Task: estimate the PBEsol result for LaTi2BiO6 (I4mm).
Answer: degree of spin polarisation around E_F 30.98 % and maximum local spin moment 0.317 Bohr magnetons

Q: What does GW (G0W0@PBE) give for iron (Fm-3m) ([111] axis strained uniaxially by +1.5%)?
A: The degree of spin polarisation around E_F is -5.14 %.

Q: What does WC give for Ti₄NbCo₅ intermetallic (P4/mmm) (P = 16 GPa)?
A: The degree of spin polarisation around E_F is 7.29 %.

Task: estimate the rev-vdW-DF2 result for V₂SSe₃ (Pmn2₁) ((001) in-plane biaxial strain of +1.5%).
Answer: degree of spin polarisation around E_F 8.80 %, maximum local spin moment 0.691 Bohr magnetons, strain energy per atom 3.080 meV per atom and average in-plane stress (tensile positive) 1.971 GPa

Task: estimate the LDA result for cerium gold germanide (CeAuGe) (P6₃mc).
Answer: degree of spin polarisation around E_F 81.01 % and maximum local spin moment 0.785 Bohr magnetons
In experiments on CeAuGe (P63mc), the ordered moment is 1.1 μB (for Ce, neutron powder diffraction).

Q: What does PBEsol give for lanthanum chromium ruthenium phosphide (La₂CrRu₃P₄) (P-4m2)?
A: The degree of spin polarisation around E_F is -9.61 % and the maximum local spin moment is 2.195 Bohr magnetons.

Task: estimate the HSE06 result for NiAgPd2Au2 (P3m1) (remark: doubtful).
Answer: degree of spin polarisation around E_F -0.70 %

Task: estimate the rMS-RPBEl result for sodium gold manganese telluride (NaAu₃MnTe₄) (P-43m).
Answer: degree of spin polarisation around E_F 24.09 % and maximum local spin moment 3.813 Bohr magnetons

Task: estimate the r2SCAN result for Au5Ni4 (C2/m) (spins ferromagnetic) (remark: doubtful).
Answer: degree of spin polarisation around E_F -60.05 %

Task: estimate the PBEsol result for CeSF (P63/mmc).
Answer: degree of spin polarisation around E_F 96.39 % and maximum local spin moment 0.872 Bohr magnetons

Task: estimate the PBEsol result for Pt₂NdSiGe (I4mm) (strained +2.4% in shear between [001] and [100]).
Answer: degree of spin polarisation around E_F 50.24 %, maximum local spin moment 3.035 Bohr magnetons, strain energy per atom 1.584 meV per atom and shear component of the stress tensor 1.373 GPa

Q: What does r2SCAN-L give for TaTiV₂Pd₁₂ intermetallic (I4/mmm) (remark: doubtful: the average over energy may be far from the value at the Fermi level itself, and can even change the other way)?
A: The degree of spin polarisation around E_F is 67.74 %.